Computed values

Compound; Space group; Case; Functional; Remark; Volume [Å³/atom]; experimental value
Mg2YPt2; I4/mmm; -; r²SCAN; -; 20; -
CdZnSSe; R3m; -; Stillinger-Weber (force field); -; 24; -
Hf3Sb; Pm-3m; -; LDA; -; 20; -
Pt2CdZn; P4/mmm; -; r2SCAN+D3(BJ)-ATM+SOC; -; 15; volume 15.22 Å³/atom (diffraction)
Sr2Ca2I3Br5; Cm; -; rVV10; -; 38; -
VInSbF6; P3; (0001) biaxial strain, ε = +1%; rVV10; -; 17; -
ZrPtGe; F-43m; -; PET-OMat-S (machine-learned potential); -; 20; ZrPtGe (Pnma): volume 16.91 Å³/atom (295 K, diffraction)
Pb4HgSSe4; R3m; -; HSE06; -; 36; -
Ga3AlP4; P-4m2; -; optB88-vdW; -; 21; -
TiMoS4; R3m; -; GFN1-xTB (tight binding); doubtful: it relaxed to a cell whose proportions differ from the given one's by over 8%; 17; -
MgTiF6; Fm-3m; -; PET-MAD-S 1.6 (machine-learned potential); -; 14; -
Pb4SnSe5; C2/m; -; PBEsol; -; 28; -
CsRhTe2; R-3m; -; HSE06; -; 31; -
cubic Laves phase NbCr2; -; (001) biaxial strain, ε = +1%; MACE-MPA-0 (machine-learned potential); -; 14; unstrained NbCr2 (Fd-3m): volume 14.13 Å³/atom (diffraction)
PtGe; P213; -; LDA; -; 16; PtGe (Pnma): volume 16.08 Å³/atom (diffraction)
In3GaBi4; P-4m2; -; PET-OMAD-S (machine-learned potential); -; 36; -